Calculated properties

## Hf3TiC4 (C2/m), neutral Hf-on-Ti antisite, 32-atom cell, from the pure elements
DFT-PBEsol results
ΔEf: -0.34 eV

## CSi3 (Fmm2), (100) surface, 10.2 Å film
DFT-PBE results
electron affinity: 4.42 eV

## Ga₅AsSb₄(010) surface (No. 8), 8.5 Å thick film
DFT-PBEsol results
IP: 4.62 eV

## w-BN (P63mc), (11-20) surface, 7.6 Å film
HSE03 results
theoretical minimum direct band gap: 5.409 eV
observed: BN (hexagonal layered, P63/mmc): smallest direct gap = 6.36 eV (film, 300 K, photocurrent excitation spectroscopy)

## InGa₂Se₂S (No. 8), 2D form, layer number N = 1
r2SCAN+rVV10 results
electron affinity: 3.86 eV

## SnSi₂Ge₃(100) surface (No. 119), H-terminated 8.1 Å slab
DFT-HSE06 results
theoretical band gap Eg: 1.54 eV

## ZrTiSn₂S₈ (No. 3)
PBE+D3(BJ) results
volume per atom: 21.6 A^3/atom

## sulvanite-type Cu₃NbS₄
HSEsol results
theoretical largest gap near EF: 2.591 eV
theoretical gap between the highest occupied and lowest unoccupied levels: 2.591 eV